First-principles data

With r2SCAN+rVV10 shifted to the HSE06 gap, we obtain for RbEuAsS₃ (P2₁/c) a refractive index at long wavelengths of 2.27, an electronic permittivity of 5.16, a refractive index at 589 nm of 2.76, a birefringence at long wavelengths of 0.055, a birefringence at 589 nm of 0.433 and an onset of direct absorption at 1 per μm of 2.09 eV.

Calculations on monoclinic metaboric acid (HBO₂) with r2SCAN+rVV10 shifted to the HSE06 gap yield a refractive index at long wavelengths of 1.55, an electronic permittivity of 2.39, a refractive index at 589 nm of 1.56, a birefringence at long wavelengths of 0.132, a birefringence at 589 nm of 0.136 and a Abbe number of 93. When it is measured, the refractive index is 1.57 (at 589 nm, middle principal value).